crystal	symmetry	experiment	method	volume [Å³ per atom]
D88 Ti₅Si₃	-	volume 15.57 Å³/atom (diffraction)	vdW-DF2	16.1
rhombohedral CrF₃	R3̄c, #167	-	vdW-DF3-opt2	11.5